First-principles data

At the EAM (force field) level, TiNiCuAl in P$\bar{6}$m2 shows a lowest optical phonon at the zone centre (negative if imaginary) of 74.37 cm⁻¹.
At the r²SCAN+rVV10 level, Sn$_{2}$Hg$_{2}$SeTe$_{3}$ in R3m shows a formation energy of -0.21 eV per atom.
According to HSE06 hybrid DFT, MgCd2ZnSO3 in Pm (+1.6% uniaxial strain along [010]) has a volume of 15.9 Å³ per atom.
At the DFT (PBEsol) level, CsSrInI$_{6}$ in P312 shows a mean electron effective mass of 0.69 electron masses.
At the r²SCAN+SOC level, FeRhCoSi in F$\bar{4}$3m ([001] axis strained uniaxially by -2%) shows a calculated band gap of 0.00 eV.
According to r2SCAN meta-GGA, YMo5 in P4/mmm has a calculated band gap of 0.00 eV.
According to PBEsol+DMFT, Mn2PtPd in P4/mmm (remark: not the ground state) has a largest lasting moment of a d shell in the paramagnet of 3.993 μB and a largest instantaneous moment of a d shell of 4.080 μB.
According to r2SCAN meta-GGA, Zn2As2O7 in C2/c has a lattice constant a of 7.063 Å, a lattice constant b of 8.388 Å, a lattice constant c of 9.681 Å, a density of 4.793 g/cm³, a mean distance to the nearest neighbour of 1.725 Å and a β of the conventional cell of 108.4 °.
According to DFT (PBEsol), Na$_{2}$RhO$_{2}$F in P$\bar{3}$m1 has a calculated smallest direct gap of 1.590 eV.
According to DFT (PBEsol), HfCoGa$_{5}$ in P4/mmm has a calculated band gap of 0.00 eV.
At the HSE06 hybrid DFT level, ordered MoGe$_{0.25}$Sn$_{0.75}$ in P$\bar{4}$3m shows a formation energy of 1.47 eV per atom.
At the r2SCAN meta-GGA level, Na2HgGeSe4 in I-42m shows a formation energy of -0.72 eV per atom.
According to r2SCAN meta-GGA, MoN in P63/mmc has a volume of 10.0 Å³ per atom. Measurements on MoN (P63mc) find a volume of 10.01 Å³/atom (diffraction).
According to PET-OMAD-S (machine-learned potential), Ti$_{4}$CN$_{3}$ in Cmmm has a shear modulus (Hill average) of 182.6 GPa, a Young's modulus (Hill average) of 450.5 GPa, a Poisson's ratio (Hill average) of 0.233, a longitudinal speed of sound in a polycrystal of 9.849 km/s, a transverse speed of sound in a polycrystal of 5.808 km/s and an elastic Debye temperature of 907.5 K.
According to r2SCAN meta-GGA, ordered Sn$_{0.2}$Ge$_{0.8}$ in R3m ([0001] axis strained uniaxially by +0.8%) has a density of states within about 0.2 eV of the Fermi level of 0.034 states/eV per atom, an energy relative to the unstrained cell of 0.652 meV/atom and a uniaxial stress, positive in tension of 1.018 GPa.
According to rVV10, GeBi$_{2}$Te$_{4}$ in R$\bar{3}$m ([1$\bar{1}$00] axis strained uniaxially by +0.75%) (remark: without LO-TO splitting) has a highest zone-center phonon frequency of 139 cm⁻¹. Measurements on unstrained GeBi2Te4 (R-3m) find a highest zone-centre phonon of 152 cm⁻¹ (single crystal, 300 K, Raman scattering).
At the DFT (PBEsol) level, MgCd$_{2}$HgTe$_{4}$ in Amm2 shows a formation energy of -0.43 eV per atom.
At the DFT (PBEsol) level, NiAuPb2 in P-3m1 (-2.4% biaxial strain in the (10-10) plane) (remark: doubtful) shows an energy relative to the unstrained cell of 9.787 meV/atom.
According to optB88-vdW, MnFePt in Imm2 (on the lattice of MnFeNi) (remark: doubtful: the run may have ended in a false, metastable or unconverged electronic or spin state) has a density of states within about 0.2 eV of the Fermi level of 1.268 states/eV per atom, a mean Fermi velocity of 3.173 10⁵ m/s and a largest spin moment on one atom of 0.000 μB.
According to PET-OMAD-S (machine-learned potential), Ir$_{2}$AuZn$_{3}$ in P4/mmm has an elastic constant C44 of 86.35 GPa and a Poisson's ratio (Hill average) of 0.346.
At the r2SCAN meta-GGA level, KGeH$_{3}$ in R3m shows a mean electron effective mass of 0.65 electron masses.
At the PET-OMAD-S (machine-learned potential) level, MgCu$_{2}$GeTe$_{3}$Se in Cm shows a bulk modulus of 52 GPa.
At the MACE-MPA-0 (machine-learned potential) level, MgZr2Sn in I4/mmm shows a lowest optical phonon at the zone centre (negative if imaginary) of 106.1 cm⁻¹.
According to r2SCAN meta-GGA, HfRu2In in P4/mmm has a formation energy of -0.50 eV per atom.